Benchmark for hexagonal ErMnO3 (P63cm)

Lattice constant a
- expt.: 6.115 Å (polycrystal, X-ray diffraction)
- expt.: 6.112 Å (hexagonal)
- calculated, PBE+U: 6.155 Å

Lattice constant c
- expt.: 11.4 Å (hexagonal)
- expt.: 11.408 Å (polycrystal, X-ray diffraction)
- expt.: 11.42 Å (hexagonal)
- calculated, PBE+U: 11.5 Å

Density
- expt.: 7.282 g/cm³ (hexagonal, X-ray diffraction)
- expt.: 7.2 g/cm³ (hexagonal, pycnometry)
- calculated, r2SCAN+U: 7.39 g/cm³

Volume
- expt.: 12.32 Å³/atom (293 K, diffraction)
- calculated, PBE+U: 12.57 Å³/atom
- calculated, r2SCAN+U: 12.14 Å³/atom